chalcopyrite AgAlSe₂, +0.5% biaxial strain in the (001) plane | r2SCAN | volume: 25 Å³ per atom; vs experimental value: unstrained AgAlSe2 (I-42d): volume 23.83 Å³/atom (diffraction)